Within MS-PBEl, Cs2H2Te [C2/c] (+1% biaxial strain in the (010) plane) is found to have an electron band mass of 0.67 m_e.
Within r²SCAN+D3(BJ), orthorhombic SO2 [#41] (external pressure of 1.5 GPa) is found to have a mean atomic volume of 15.4 Å³ per atom. Experimentally, SO2 (Aea2) at ambient pressure has a volume of 18.45 Å³/atom (143 K, diffraction).